{"formula": "cubic BaFeO3", "sg": "Pm-3m", "expt.": "saturation moment per atom 0.7 μB (cubic perovskite, powder, in a saturating field, magnetisation)", "xc": "r2SCAN+U", "magnetic moment [μB per atom]": 0.80}
{"formula": "Ni5Zn2B2As", "sg": "P4/mbm", "xc": "r2SCAN", "magnetic moment [μB per atom]": 0.00}
{"formula": "ZnSiO2(OH)2", "sg": "Pc", "xc": "r2SCAN+D4", "magnetic moment [μB per atom]": 0.00}
{"formula": "Mo2AlB2", "sg": "I-4m2", "xc": "r2SCAN", "magnetic moment [μB per atom]": 0.00}
{"formula": "NaAcMnWO6", "sg": "Pc", "xc": "r2SCAN", "magnetic moment [μB per atom]": 0.00}
{"formula": "Ba2CaCu2Si2", "sg": "P-3m1", "xc": "r2SCAN+rVV10", "magnetic moment [μB per atom]": 0.00}
{"formula": "PdCu4AuSb", "sg": "I4/mmm", "xc": "r2SCAN", "magnetic moment [μB per atom]": 0.00}
{"formula": "Y3Al4Si5", "sg": "R-3m", "xc": "r2SCAN", "magnetic moment [μB per atom]": 0.00}
{"formula": "MgAl2Te2S2", "sg": "P-3m1", "xc": "r2SCAN+rVV10", "magnetic moment [μB per atom]": 0.00}
{"formula": "InGa2AsSe3", "sg": "Pmm2", "xc": "r2SCAN+rVV10", "magnetic moment [μB per atom]": 0.00}
{"formula": "Cs2La6Ge5Se7", "sg": "P-62m", "xc": "r2SCAN", "magnetic moment [μB per atom]": 0.00}
{"formula": "Ni16AlSi7O32", "sg": "Cm", "xc": "r2SCAN+U", "remark": "the magnetic order is undecided", "magnetic moment [μB per atom]": 0.02}
{"formula": "CoRhGa2", "sg": "Fm-3m", "xc": "r2SCAN", "magnetic moment [μB per atom]": 0.00}
{"formula": "Cs3Cu3Sb2O8", "sg": "R-3m", "xc": "r2SCAN", "magnetic moment [μB per atom]": 0.00}
{"formula": "SbTe3", "sg": "Cmcm", "xc": "r2SCAN+D4", "magnetic moment [μB per atom]": 0.00}
{"formula": "Ca2BiAt", "sg": "P6_3/mmc", "xc": "r2SCAN+rVV10", "magnetic moment [μB per atom]": 0.00}
{"formula": "Li2CoN", "sg": "P21/c", "xc": "r2SCAN", "remark": "the magnetic order is undecided", "magnetic moment [μB per atom]": 0.00}
{"formula": "Pb4Mg2Nb3SbO20", "sg": "Pc", "xc": "r2SCAN", "magnetic moment [μB per atom]": 0.00}
{"formula": "ordered inverse spinel Mg2MnO4", "xc": "r2SCANh", "remark": "the magnetic order is undecided", "magnetic moment [μB per atom]": 0.00}
{"formula": "PdHfS2", "sg": "P2_1/m", "xc": "r2SCAN", "magnetic moment [μB per atom]": 0.00}
{"formula": "Cs2KCu44Ag6", "sg": "P3", "xc": "r2SCAN", "magnetic moment [μB per atom]": 0.00}
{"formula": "CdAl8B14", "sg": "P-6m2", "xc": "r2SCAN", "magnetic moment [μB per atom]": 0.00}
{"formula": "LiMg7Hg7TcSe8S8", "sg": "Pm", "xc": "r2SCANh", "magnetic moment [μB per atom]": 0.00}
{"formula": "CuV2O6", "sg": "C2/c", "xc": "HSE06", "remark": "the magnetic order is undecided", "magnetic moment [μB per atom]": 0.00}
{"formula": "Ni7In4", "sg": "P6_3/mmc", "xc": "r2SCAN", "magnetic moment [μB per atom]": 0.00}
{"formula": "Ni16Ge15Sb", "sg": "Pm", "xc": "r2SCAN", "magnetic moment [μB per atom]": 0.00}
{"formula": "Y4Ir2N", "sg": "Fd-3m", "xc": "r2SCAN", "magnetic moment [μB per atom]": 0.00}
{"formula": "Ni3TeO6", "sg": "R3", "xc": "HSE06", "remark": "the magnetic order is undecided", "magnetic moment [μB per atom]": 0.00}
{"formula": "Mg5RhPd5Pb", "sg": "I-4m2", "xc": "r2SCAN", "magnetic moment [μB per atom]": 0.00}
{"formula": "YBiO3", "sg": "R-3", "xc": "r2SCAN", "magnetic moment [μB per atom]": 0.00}
{"formula": "Li7Ag5Sc4Sn4O20", "sg": "C2/m", "xc": "r2SCAN+rVV10", "magnetic moment [μB per atom]": 0.00}
{"formula": "KMgHfF7", "sg": "Cmcm", "xc": "r2SCAN+rVV10", "magnetic moment [μB per atom]": 0.00}